DFT results

- monoclinic La₃SbSe₃ [Cc, No. 9]: r2SCAN+rVV10 volume 28 Å³/atom
- BAs with 10^18.6 beryllium dopant atoms per cubic centimetre, synthesized at 900 °C with the anion share set to 0.4: HSE (25% exact exchange, 33% in cubic BN) defect energies in mass action (remark: an upper limit) log10 of the compensating charge per cm³ 12
- Au3P2 [R-3m], (12-32) surface: DFT-r2SCAN surface energy 0.9 J/m2
- Si: the Si(001) surface with 4 Cl added and 2 Si removed, structure d079f7: DFT-r2SCAN energy from the start -1.06 eV
- tetragonal MgIrPt₂ [P4/mmm, No. 123]: DFT-r2SCAN net magnetic moment 0.0 μB/atom
- tetragonal BaIrP [P4/nmm, No. 129], (001)-oriented surface: DFT-r2SCAN surface energy 0.2 J/m2
- tetragonal ScZr₃ [I4/mmm, No. 139]: DFT-PBE density 5.69 g/cm³, energy above competing phases 54 meV/atom, cohesive energy 5.65 eV/atom, states at Fermi level 1.59 per eV per atom
- pyrochlore Cd₂Nb₂O₇: r2SCAN+rVV10 density 6.25 g/cm³, energy above competing phases 13 meV/atom, cohesive energy 5.68 eV/atom; vs measured: density = 6.2 g/cm³ (cubic)
- hexagonal BaCuSi [P6₃/mmc, No. 194]: DFT-r2SCAN net magnetic moment 0.0 μB/atom
- hexagonal NdPdAs [P6₃/mmc, No. 194]: DFT-r2SCAN volume 21 Å³/atom
- trigonal CaI₂ [P3̄m1, No. 164]: DFT-r2SCAN electronic permittivity by r2SCAN 3.57
- BeGa2I4 [P21/c]: r2SCAN+rVV10 density 4.59 g/cm³, cohesive energy 2.68 eV/atom
- Rh on 1-plane MgSe on GaAs(110): our DFT code (PBE) electron barrier 1.25 eV, log10 of the density of mid-gap states 13.87 per eV and cm², work of separation 0.995 J/m²
- NbN/AlN (6 ML)/GaN at −2.4% strain with In in channel plane 2: our DFT code (LDA) (remark: planes in order from the GaN) sheet density 10.5 10¹²/cm², mean barrier height 1.95 eV, least buckling of a nitride plane 0.59 Å, depth of the electron gas 3.51 Å, subband splitting 1.08 eV
- tetragonal CsLaRu₄P₄ [P4/mmm, No. 123]: DFT-PBE formation energy -0.9 eV/atom
- hexagonal ScOsSi [P6̄2m, No. 189], (112̄1)-oriented surface: RPBE adsorption energy of whole N2 in RPBE -0.42 eV
- orthorhombic Ra₃SiO [Pnma, No. 62], (001)-oriented surface: r2SCAN+rVV10 surface energy 0.6 J/m2
- H₃CO–Si–CH₂–Si(O)–OH dimer-terminated surface: VASP (PBE, initial state) O 1s shift 0.25 eV, Si 2p shift of the left atom 0.65 eV, Si 2p shift of the right atom 0.37 eV
- trigonal NiThTe [P3̄m1, No. 164], (0001)-oriented surface, non-spin-polarized: r2SCAN+rVV10 work function 5.0 eV
- monoclinic NaZnZr₂F₁₁ [C2/m, No. 12]: DFT-r2SCAN density 3.74 g/cm³, energy above competing phases 4 meV/atom, cohesive energy 5.21 eV/atom
- orthorhombic BaPd₂Si [Pnma, No. 62], (001)-oriented surface: DFT-r2SCAN surface energy 0.8 J/m2
- orthorhombic AcB₄O₆N [Pmn2₁, No. 31], (101)-oriented surface: DFT-r2SCAN surface energy 1.0 J/m2
- tetragonal TbNi₂P₂ [I4/mmm, No. 139], pH: 7: a Pourbaix diagram (r2SCAN, with tabulated energies of ions and oxides) driving force to decompose in water at pH 7 and 0 V 1.26 eV per atom, share of its atoms other than O and H that dissolve or leave as gas at pH 7 and 0 V 20 %, volume of the solids with oxygen that it turns into at pH 7 and 0 V, over its own 1.0
- orthorhombic Ba₃CaTb₈Pd₄O₂₀ [Pnc2, No. 30]: DFT-r2SCAN (remark: 4f moments left out) net magnetic moment 0.0 μB/atom